First-principles data

| Compound | Space group | System | Functional | Remark | Result | experimental value |
|---|---|---|---|---|---|---|
| ζ-FeZn13 | - | -2% equibiaxial strain in (001) | LDA | - | total magnetic moment per atom 0.0 Bohr magnetons per atom | - |
| ordered Ga0.4Al0.6N | R3m | - | PBEsol | - | enthalpy of formation -1.1 eV per atom | - |
| La2ScFeO6 | P-6m2 | - | SevenNet-0 (machine-learned potential) | not the ground state | G_VRH 44.31 GPa; Young's modulus E in the Hill approximation 120.1 GPa; elastic stiffness c11 177.8 GPa; elastic stiffness c12 121.5 GPa; elastic stiffness c13 110.8 GPa; elastic stiffness c33 198.5 GPa | - |
| MnCoNi6 | P4/mmm | +2% [001] uniaxial strain, lateral dimensions fixed | PBEsol | - | average nearest-neighbor distance ⟨d_NN⟩ 2.465 angstrom; min. Co–1NN distance 2.465 angstrom; longest Co bond length in the first coordination shell 2.465 angstrom | - |
| fluorite-type PtGa2 | - | - | PET-MAD-S 1.6 (machine-learned potential) | - | V/N 18 A^3/atom | volume 17.21 Å³/atom (diffraction) |
| Fe2Re | P6_3/mmc | - | r²SCAN | - | density of electronic states g(E) within roughly 0.4 eV on either side of the Fermi level 1.032 states/eV per atom; spin polarisation near the Fermi level -18.07 %; highest spin magnetic moment among all atomic sites 2.446 μ_B | - |
| NbW3 | Cmmm | - | r²SCAN | - | cell length a 3.192 angstrom; b lattice parameter 4.523 angstrom; c 9.072 angstrom; ρ_calc 16.34 g cm⁻³; average nearest-neighbor distance ⟨d_NN⟩ 2.739 angstrom | - |
| 1T-NbSe2 | P-3m1 | - | LDA | - | density of electronic states g(E) within roughly 0.2 eV on either side of the Fermi level 0.553 states/eV per atom; mean Fermi velocity ⟨v_F⟩ 5.099 10⁵ m/s | - |
| Nb4Co7Cu | P2/m | +1% uniaxial strain along [001] | PBE | - | cell length a 4.734 angstrom; b lattice parameter 4.779 angstrom; c 6.813 angstrom; ρ_calc 9.134 g cm⁻³; average nearest-neighbor distance ⟨d_NN⟩ 2.492 angstrom; min. Nb–1NN distance 2.752 angstrom | - |
| ordered Sc0.8Ga0.2N | R-3m | - | PBE | - | enthalpy of formation -1.5 eV per atom | - |
| Ir3In | Pm-3m | - | rev-vdW-DF2 | - | bulk modulus B_0 258 GPa | - |
| Ba2FeNbO6 (barium iron niobate) | P4/mmm | +2.4% equibiaxial strain in (001) | PBEsol | - | V/N 14 A^3/atom | - |
| hexagonal Ni2In | P6_3/mmc | under an applied pressure of 10 GPa | revPBE | - | V/N 14 A^3/atom | Ni2In (P63/mmc) at ambient pressure: volume 13.56 Å³/atom (diffraction) |
| LaScO3 (lanthanum scandate) | P6_3/mmc | - | PBEsol | - | cell length a 3.736 angstrom; c 12.22 angstrom; ρ_calc 5.210 g cm⁻³; average nearest-neighbor distance ⟨d_NN⟩ 2.122 angstrom; min. Sc–1NN distance 2.019 angstrom; longest Sc bond length in the first coordination shell 2.157 angstrom | LaScO3 (perovskite, Pnma): density 5.786 g/cm³ (from unit-cell volume) |
| Ta2Co | I4/mcm | +2% biaxial strain in the (001) plane, other dimensions held | PBE | doubtful | strain energy per atom 19.22 meV atom⁻¹ | - |
| ordered Ga0.5Al0.5N | P3m1 | -0.75% axial strain in the [11-20] direction | PBEsol | - | theoretical VBM–CBM gap 3.0 eV | - |
| ordered HgS0.5Se0.5 | P-4m2 | in the Cd2SSe lattice | PBEsol | - | average nearest-neighbor distance ⟨d_NN⟩ 2.553 angstrom; average distance from the Hg site to its 4 nearest neighbors 2.575 angstrom | - |
| MnPtGa2 | Fm-3m | in the MnCoGa2 lattice | rSCAN | doubtful | density of electronic states g(E) within roughly 0.2 eV on either side of the Fermi level 0.941 states/eV per atom; spin polarisation near the Fermi level -53.07 % | - |
| C40 HfSn2 | - | +2.4% equibiaxial strain in (0001) | r²SCAN | - | cell length a 5.644 angstrom; c 7.567 angstrom; ρ_calc 9.926 g cm⁻³; average nearest-neighbor distance ⟨d_NN⟩ 2.999 angstrom; min. Sn–1NN distance 2.999 angstrom; longest Sn bond length in the first coordination shell 3.284 angstrom | unstrained HfSn2 (P6422): a = 5.482, c = 7.611 Å (polycrystal, powder X-ray diffraction) |
| perovskite-type RbNbO3 | Amm2 | -1.5% biaxial strain in the (001) plane | PBEsol | - | strain energy per atom 6.701 meV atom⁻¹; mean in-plane stress σ_∥ (positive = tensile) -5.147 GPa | - |
| Sr2HfSnO6 | I4/m | +2% [110] uniaxial strain, lateral dimensions fixed | SevenNet-0+D3(BJ) (machine-learned potential) | without LO-TO splitting | highest-frequency Γ mode without LO–TO splitting 755 cm-1 | - |
| Sr3Ir2O7 | C2/m | - | PBEsol | doubtful | density of electronic states g(E) within roughly 0.4 eV on either side of the Fermi level 0.530 states/eV per atom | - |
| WMoTe4 | - | sheet, +2.4% biaxial strain in its plane | PBEsol | - | electron affinity (EA) 4.0 eV | - |
| Sr2MgIrO6 | Fm-3m | -3.6% biaxial strain in the (001) plane, other dimensions held | PBE | not the ground state | average nearest-neighbor distance ⟨d_NN⟩ 2.070 angstrom; min. Ir–1NN distance 1.894 angstrom; longest Ir bond length in the first coordination shell 1.935 angstrom | - |
| SiGe | P1 | - | SevenNet-0 (machine-learned potential) | doubtful | lowest zone-centre optic mode frequency (negative when imaginary) 93.40 cm-1 | - |
| HfO2 | P42/nmc | +2% biaxial strain in the (001) plane, other dimensions held | CHGNet 0.3.0 (machine-learned potential) | - | lowest zone-centre optic mode frequency (negative when imaginary) -117.5 cm-1 | - |
| Ti3NbCo12 | Cmmm | under an applied pressure of 5 GPa | PET-OMAD-S (machine-learned potential) | - | V/N 11 A^3/atom | - |
| MgZnO2 | P3m1 | - | PBEsol | - | enthalpy of formation -2.1 eV per atom | - |
| InAlO3 | P63/mmc | -1% uniaxial strain along [0001] | PBEsol | - | strain energy per atom 0.861 meV atom⁻¹; uniaxial stress (+ tensile, − compressive) -2.318 GPa | - |
| K2FeSe2O6 | R-3m | - | PBE+U | - | enthalpy of formation -1.7 eV per atom | - |
| TiMoRh3Co3 | P4mm | - | PBEsol | - | density of electronic states g(E) within roughly 0.2 eV on either side of the Fermi level 0.792 states/eV per atom; G_VRH 155.1 GPa; Young's modulus E in the Hill approximation 391.0 GPa; elastic stiffness c11 422.0 GPa; elastic stiffness c12 199.2 GPa; elastic stiffness c13 197.8 GPa | - |
| GaAl2As3 | I-4m2 | +2% equibiaxial strain in (001) | PBE | - | cell length a 4.143 angstrom; c 16.85 angstrom; ρ_calc 4.000 g cm⁻³; average nearest-neighbor distance ⟨d_NN⟩ 2.500 angstrom; min. Al–1NN distance 2.497 angstrom; longest Al bond length in the first coordination shell 2.501 angstrom | - |